Experimentally, In2CdS4 (Fd-3m) has a volume of 22.48 Å³/atom (diffraction). Within DFT-LDA, In2CdS4 (Fd-3m) is found to have a volume per atom of 22.3 Å³/atom.
As measured, TaHfC2 (alloy, Fm-3m) has a Young's modulus of 549 GPa (95.7% dense). Within GGA-PBEsol, TaHfC2 (No. 123) is found to have a density of electronic states g(E) within roughly 0.2 eV on either side of the Fermi level of 0.268 states/eV per atom, a mean magnitude of the group velocity on the Fermi surface of 8.021 10⁵ m/s, a G_VRH of 217.3 GPa, a polycrystalline Young's modulus (Hill) of 525.4 GPa, a stiffness matrix element C11 of 575.5 GPa and a stiffness matrix element C12 of 204.6 GPa.